Simulation summary

With DFT (r2SCAN), we obtain for tetragonal Fe4 Sc1 Si2 (P42/mnm, no. 136) a net spin moment of 0.97 μ_B/atom.

Calculations on a (10-10)-oriented film of Gd1 In1 Pt2 (about 8 Å thick, with lanthanum in place of the outermost gadolinium) with DFT (r2SCAN) yield a net spin moment of 0.90 μ_B/atom.

With DFT-PBEsol, we obtain for the (11-20) surface plane of hexagonal B4 Cr1 Ta1 (P6/mmm, no. 191) (t_film = 7.6 Å) a net spin moment of 0.09 μ_B/atom.

Calculations on the (100) surface plane of orthorhombic In1 Ni5 (Cmmm, no. 65) (t_film = 5.5 Å) with DFT-PBEsol yield a net spin moment of 0.36 μ_B/atom.

Calculations on a 2D sheet of rhombohedral S8 V1 Zr3 (R-3m, no. 166) (1-layer-thick film) with DFT-PBEsol yield a net spin moment of 0.08 μ_B/atom.

With DFT (r2SCAN), we obtain for the (110) surface plane of tetragonal Co1 Fe4 Ni1 Pd2 (P4mm, no. 99) (t_film = 9.4 Å) a net spin moment of 1.92 μ_B/atom.

With hybrid DFT (HSE06), we obtain for the (100) surface plane of tetragonal Al1 Fe2 (I4/mmm, no. 139) (t_film = 7.2 Å) a net spin moment of 1.87 μ_B/atom.

Calculations on the (11-20) surface plane of trigonal Co1 Cu4 Pt1 (P-3m1, no. 164) (t_film = 7.8 Å) with BEEF-vdW yield a net spin moment of 0.27 μ_B/atom.

Calculations on the (11-20) surface plane of trigonal O6 Os1 Ru1 Sr1 (P312, no. 149) (t_film = 10.5 Å) with hybrid DFT (HSE06) (remark: doubtful) yield a net spin moment of 0.11 μ_B/atom.

With DFT (LDA), we obtain for the (010) surface plane of monoclinic Cr1 La1 O1 Se2 (C2/m, no. 12) (t_film = 7.7 Å) a net spin moment of 0.70 μ_B/atom.

With DFT-PBEsol, we obtain for UCoAs2 (P4/nmm) a net spin moment of 0.48 μ_B/atom. As measured, it has a saturation moment per atom of 0.45 μB.

With hybrid DFT (HSE06), we obtain for the (11-20) surface plane of rhombohedral Hg1 Mn1 Te2 (R-3m, no. 166) (t_film = 7.6 Å) a net spin moment of 0.97 μ_B/atom.